{"formula": "zirconium cobalt hydride", "sg": "Cmcm", "case": "(100) surface, thickness t = 3.5 Å", "xc": "DFT-PBEsol", "distance between the film's outermost nuclei [Å]": 2.211, "shortest distance between two atoms [Å]": 1.620}
{"formula": "delafossite CuRhO₂", "sg": "R-3m", "observed": "optical gap 1.9 eV (roughly, at an unstated temperature, by diffuse reflectance, on a powder)", "xc": "DFT-PBE", "theoretical widest gap near the Fermi level [eV]": 0.677, "theoretical gap between filled and empty levels [eV]": 0.677}
{"formula": "TaHgS2", "sg": "R-3m", "xc": "DFT-PBEsol", "energy of formation [eV per atom]": -0.80}
{"formula": "ordered GeS₀.₅Se₁.₅", "case": "two-dimensional (2D) nanosheet", "xc": "DFT-r2SCAN", "remark": "doubtful", "electron affinity [eV]": 5.67}
{"formula": "Ti2CN", "sg": "Pmmn", "case": "S substituting for N, 1 in 8", "xc": "DFT-PBEsol", "substitution energy [eV]": 2.37}
{"formula": "ZrSn₃O₈", "sg": "R-3", "xc": "DFT-PBEsol", "remark": "doubtful: the cell and its end members may not have kept one structure", "energy of mixing from SnO2 and ZrO2 in the Pa-3 structure [meV/atom]": 29.14}
{"formula": "Ta₂MoSiN₂", "sg": "Amm2", "xc": "DFT-PBE", "lattice constant a [Å]": 2.877, "lattice constant b [Å]": 9.622, "lattice constant c [Å]": 5.822, "density [g/cm³]": 10.59, "mean distance to the nearest neighbour [Å]": 2.133, "mean distance from Si to its 5 nearest neighbours [Å]": 2.641}
{"formula": "W₂MoSi₆", "sg": "Fmmm", "case": "(010) surface, thickness t = 15.7 Å", "xc": "DFT-PBE", "work function [eV]": 4.50}
{"formula": "bcc gold", "case": "(110) surface, thickness t = 4.7 Å", "observed": "Au (fcc, (110) 1x2 reconstructed, Fm-3m): work function 5.28 eV ((110) face, UPS secondary electron cut-off)", "xc": "AM05", "work function [eV]": 5.39}
{"formula": "Al₃PAs₂", "sg": "P3m1", "case": "neutral P monovacancy, supercell size: 54 atoms", "xc": "DFT-r2SCAN", "remark": "doubtful", "net spin moment of the cell [μB]": 0.500, "largest spin moment on one atom [μB]": 0.036}
{"formula": "InAlO₃", "sg": "R32", "case": "Sn incorporated on the In sublattice, sublattice concentration 1/8", "xc": "DFT-PBEsol", "lattice constant a [Å]": 5.209, "lattice constant c [Å]": 13.63, "mean distance from the doped site to its 6 nearest neighbours [Å]": 2.129, "change in volume per atom [%]": 0.847}
{"formula": "platinum digermanide", "case": "(100) thin film, approximately 12 Å thick", "xc": "rev-vdW-DF2", "density of states within about 0.2 eV of the Fermi level [states/eV per atom]": 0.536}